Compound  Space group  System  Theory  Remark  Result  experiment
Cd1 S1  F4̄3m, no. 216  using the CdSe cell parameters  DFT-PBEsol  -  calculated smallest direct gap 0.613 eV  unstrained Cd1 S1 (P63mc): band gap 2.5 eV
Na2 Nb1 O6 Ta1  P4/mmm, no. 123  -  SevenNet-0 (machine-learned potential)  -  elastic constant C44 67.50 GPa; Poisson's ratio (Hill average) 0.279; longitudinal speed of sound in a polycrystal 7.645 km/s; transverse speed of sound in a polycrystal 4.234 km/s; elastic Debye temperature 601.1 K  -
Hf3 S5 Se1  -  ultrathin sheet  hybrid DFT (HSE06)  -  calculated band gap 1.85 eV  -
In1 Nb1 O6 Pb2  Amm2, no. 38  ε_biax = +2% in the (100) plane  SevenNet-0 (machine-learned potential)  -  volume 15.7 Å³ per atom  -
Ge3 Ru6 Si3 Ti1  P3m1, no. 156  -  MACE-MPA-0 (machine-learned potential)  without LO-TO splitting  highest zone-center phonon frequency 416 cm⁻¹  -
Ga2 Gd3 La3 O10  Fmm2, no. 42  -  MACE-MPA-0 (machine-learned potential)  -  lowest optical phonon at the zone centre (negative if imaginary) -148.3 cm⁻¹  -
C2 Nb1 Si1  P6₃mc, no. 186  -  PET-OMat-S (machine-learned potential)  -  elastic constant C44 42.09 GPa  -
BaHfS3  Pm-3m  -  optB88-vdW  doubtful: it includes the strain energy of another functional's geometry  energy relative to the P4mm structure -0.11 meV/atom  -
wurtzite InAs  P6₃mc, no. 186  ε_biax = -0.5% in the (112̄0) plane  DFT-PBEsol  -  volume 28.1 Å³ per atom  unstrained InAs (F-43m): volume 27.79 Å³/atom (diffraction)
Hf1 Mg1 O5 Ti1  Amm2, no. 38  -  PBE0+D3(BJ)  -  calculated smallest direct gap 5.657 eV  -
Nb3 Si4 Zr1  Pm, no. 6  -  DFT (LDA)  -  density of states within about 0.2 eV of the Fermi level 0.512 states/eV per atom  -
NbN  Fm-3m  -  DFT-PBE  without LO-TO splitting  highest zone-center phonon frequency 375 cm⁻¹  -
Al1 Cu1  P4/mmm, no. 123  ε_biax = +1% in the (110) plane  DFT (r2SCAN)  without LO-TO splitting  highest zone-center phonon frequency 261 cm⁻¹  -
N3 Ta1 Ti1 Zr1  P3̄m1, no. 164  ordered, space group P3̄m1, 33% unlike pairs  DFT (r2SCAN)  doubtful: it includes the strain energy of another functional's geometry  energy relative to the P3m1 order -0.311 meV/atom  -
Pt5Ni3  Cmm2  +2% biaxial strain in the (100) plane, other dimensions held  DFT (LDA)  -  density of states within about 0.2 eV of the Fermi level 1.858 states/eV per atom; spin polarisation near the Fermi level -46.65 %; largest spin moment on one atom 0.783 μB  -
Hf1 S2 Te2 W1  P6̄m2, no. 187  ε_biax = -2% in the (0001) plane  rev-vdW-DF2  -  volume 22.8 Å³ per atom  -
BiSbSeTe2  Imm2  -  PET-OMat-S (machine-learned potential)  -  lowest optical phonon at the zone centre (negative if imaginary) -72.47 cm⁻¹  -
N5 Nb2 Ta2 V1  C2/m, no. 12  9 GPa  DFT-PBE  -  volume 10.3 Å³ per atom  -
Ge1 Si3  Imm2, no. 44  -  PBE0@PBE  -  calculated smallest direct gap 1.731 eV  -
Pb4 Pd1  Ccce, no. 68  -1% uniaxial strain parallel to [010]  EAM (force field)  -  energy relative to the unstrained cell 0.078 meV/atom; uniaxial stress, positive in tension -0.083 GPa  -
Ge5 Si1 Sn2  P3m1, no. 156  -  PBEsol+D3  -  volume 25.1 Å³ per atom  -
Al5GaN6  P31m  -  DFT-PBEsol  doubtful: it includes the strain energy of another functional's geometry  formation energy -1.29 eV per atom  -
Br1 Fe2 Sb1  R3̄m, no. 166  -  DFT (r2SCAN)  -  density of states within about 0.2 eV of the Fermi level 1.061 states/eV per atom; mean Fermi velocity 2.618 10⁵ m/s; spin polarisation near the Fermi level -34.13 %; largest spin moment on one atom 2.929 μB  -
Ir1 Ni2 Si8 Ti1  Cmmm, no. 65  -  revPBE  -  calculated band gap 0.00 eV  -
Co3 In1 Pb1 S2  R3̄m, no. 166  ε_biax = -3% in the (0001) plane  DFT-PBEsol  -  volume 14.9 Å³ per atom  -
C2 Si1 Ta1  P3m1, no. 156  -  RPBE  -  volume 12.6 Å³ per atom  -
PbCdSeTe  P3m1  -  PET-OMAD-S (machine-learned potential)  -  elastic constant C11 43.61 GPa; elastic constant C12 23.15 GPa; elastic constant C13 20.55 GPa; elastic constant C33 48.88 GPa; elastic constant C44 -20.43 GPa  -
Pb3ZrTi2O9  Pm  +0.75% biaxial strain in the (001) plane  revPBE  doubtful  hole mass (harmonic mean over directions) 0.552 m_e  -
Ge1 Hf1 O8 Si2  Pmmm, no. 47  +2.4% uniaxial strain parallel to [100]  PET-OMAD-S (machine-learned potential)  -  energy relative to the unstrained cell 6.282 meV/atom; uniaxial stress, positive in tension 8.840 GPa  -
trigonal Se  P3₂21, no. 154  3 GPa  PET-MAD-S 1.6+D3(BJ) (machine-learned potential)  -  volume 23.7 Å³ per atom  Se (P3221) at ambient pressure: volume 27.10 Å³/atom (diffraction)
Cs2 F12 Mn1 Ni3  R3̄m, no. 166  -  DFT (r2SCAN)  -  largest spin moment on one atom 2.980 μB  -
Ge1 N2 Si1  R3m, no. 160  -  MACE-MPA-0+D3(BJ) (machine-learned potential)  -  volume 13.0 Å³ per atom  -